Simulation summary

MS2 predicts that cubic BaZrO3 (Pm-3m) has a V/N of 15 A^3/atom. When it is measured, the volume is 14.73 Å³/atom (diffraction).
PBE0 predicts that lithium trivanadate (P21/m) has a V/N of 11 A^3/atom. In the lab, it shows a volume of 11.48 Å³/atom (diffraction).